First-principles data

PbCd2ZnSe4 in Pm (+2.4% biaxial strain in the (001) plane, other dimensions held) was studied in DFT-HSE06, where its theoretical minimum direct energy gap equals 1.962 eV, its strain energy Es equals 7.755 meV atom⁻¹ and its mean in-plane normal stress in the tension-positive convention equals 1.724 GPa.
In4PAsSb2 in Pmm2 was studied in HSEsol, where its theoretical minimum direct energy gap equals 0.248 eV.
Within DFT-r2SCAN, SrWO4 (strontium tungstate) in I4_1/a (on the lattice of BaWO4) is found to have a theoretical minimum direct energy gap of 5.008 eV.
Fr2AsOCl4F in I4mm (-2.4% uniaxial strain along [001], other dimensions held) was studied in DFT-HSE06, where its theoretical minimum direct energy gap equals 3.549 eV.
Within WC, Li2SrOsO6 in Fm-3m is found to have a theoretical minimum direct energy gap of 0.793 eV.
MgLa2HfO6 in R3 was studied in DFT-HSE06, where its theoretical minimum direct energy gap equals 6.468 eV.
Within GFN1-xTB (tight binding), ZrSe2 (zirconium diselenide) in C2/m is found to have a theoretical minimum direct energy gap of 0.288 eV. In experiments on ZrSe2 (P-3m1), the smallest direct gap is 1.61 eV.
Within GLLB-SC, In2GaN3 in P-3m1 (at 10 GPa) is found to have a theoretical minimum direct energy gap of 1.667 eV.
Cs2AgAs in Cmcm was studied in HISS+SOC, where its theoretical minimum direct energy gap equals 1.801 eV.
Within DFT-HSE06, HfIrBi in F-43m (on the lattice of HfCoBi) is found to have a theoretical minimum direct energy gap of 1.277 eV.
YSc2AlN4 in R-3m (at 3 GPa) was studied in revM11, where its theoretical minimum direct energy gap equals 8.239 eV.
zinc-blende ZnS in F-43m (+1.6% biaxial strain in the (110) plane) was studied in QSGW, where its theoretical minimum direct energy gap equals 3.952 eV. In experiments on unstrained ZnS (zinc blende, F-43m), the band gap is 3.7 eV.
Within DFT-HSE06, chalcopyrite BeSnP2 is found to have a theoretical minimum direct energy gap of 1.778 eV.
Within rSCAN, AlB4N5 in I-4 (+1.5% biaxial strain in the (001) plane) is found to have a theoretical minimum direct energy gap of 5.459 eV.
SiO2 (silica) in I-42d (+3% uniaxial strain along [110], other dimensions held) was studied in DFT-HSE06, where its theoretical minimum direct energy gap equals 7.434 eV. Experiment gives unstrained SiO2 (P42/mnm) an optical gap of 8.75 eV (single crystal, 290 K, optical absorption threshold).
Within DFT-HSE06, HgGa2PbCl4 in C2/m is found to have a theoretical minimum direct energy gap of 2.954 eV and a reciprocal of the direction-averaged inverse hole effective mass of 0.696 m_0.
Within DFT-HSE06, Ag2HfP2 in P-3m1 (remark: doubtful) is found to have a theoretical minimum direct energy gap of 0.396 eV.
Within DFT-HSE06, TiO2(B) in C2/m (-0.5% uniaxial strain along [010]) is found to have a theoretical minimum direct energy gap of 4.602 eV. As measured, unstrained TiO2 (anatase, I41/amd) has a smallest direct gap of 3.5 eV.
2H-SnS2 in P-3m1 (-0.8% uniaxial strain along [11-20]) was studied in DFT (LDA), where its theoretical minimum direct energy gap equals 1.723 eV. Experiment gives unstrained SnS2 (P-3m1) a smallest direct gap of 2.88 eV (optical measurement).
Within r²SCAN0, PbMgSeTe in R3m is found to have a theoretical minimum direct energy gap of 2.304 eV.
Within DFT-HSE06, CsScCdCl6 in P312 is found to have a theoretical minimum direct energy gap of 5.187 eV, a Voigt–Reuss–Hill shear modulus of 6.00 GPa, an aggregate Young's modulus Y (VRH) of 15.90 GPa, an elastic stiffness constant C11 of 30.94 GPa, an elastic stiffness constant C12 of 15.38 GPa and an elastic stiffness constant C13 of 9.79 GPa.
Within DFT (LDA), K2HfH6 in P-62m is found to have a theoretical minimum direct energy gap of 3.904 eV.
Within DSH, CdI2-type silicon disulfide is found to have a theoretical minimum direct energy gap of 3.307 eV.
Within M06-HF, Sr3SSe2 in P-3m1 is found to have a theoretical minimum direct energy gap of 8.183 eV.
RbAgSe in P6_3/mmc was studied in DFT-HSE06, where its theoretical minimum direct energy gap equals 1.042 eV.
Pb4SnSe2Te3 in R3m was studied in DFT-HSE06, where its theoretical minimum direct energy gap equals 0.751 eV.
Within DFT-HSE06, Ca3GeO5 in P-43m (on the lattice of Sr3GeO5) is found to have a theoretical minimum direct energy gap of 3.684 eV.
Cs2MgH4 in I4/mmm (+0.8% uniaxial strain along [100]) was studied in DFT-HSE06, where its theoretical minimum direct energy gap equals 4.184 eV, its strain energy Es equals 0.121 meV atom⁻¹ and its tension-positive uniaxial stress equals 0.243 GPa.
Within M08-HX, ordered GaP0.2Sb0.8 in Cm is found to have a theoretical minimum direct energy gap of 3.205 eV.
Within DFT-HSE06, wurtzite ZnO in P63mc (+4.5% shear strain between [1-100] and [11-20]) is found to have a theoretical minimum direct energy gap of 2.452 eV, a strain energy Es of 3.458 meV atom⁻¹ and a tangential stress of 2.067 GPa. Experiment gives unstrained ZnO (wurtzite, P63mc) a band gap of 3.37 eV.
ordered Sn1.5Si1.5N4 in R-3m was studied in HISS+SOC, where its theoretical minimum direct energy gap equals 4.131 eV, its reciprocal of the direction-averaged inverse hole effective mass equals 1.045 m_0, its Voigt–Reuss–Hill shear modulus equals 166.1 GPa, its aggregate Young's modulus Y (VRH) equals 413.9 GPa, its elastic stiffness constant C11 equals 524.0 GPa and its elastic stiffness constant C12 equals 157.5 GPa.
Within evGW0@r²SCAN, ferroelectric lithium tantalate (+0.8% biaxial strain in the (10-10) plane) is found to have a theoretical minimum direct energy gap of 5.874 eV. In experiments on unstrained LiTaO3 (R3c), the smallest direct gap is 4.9 eV (298 K).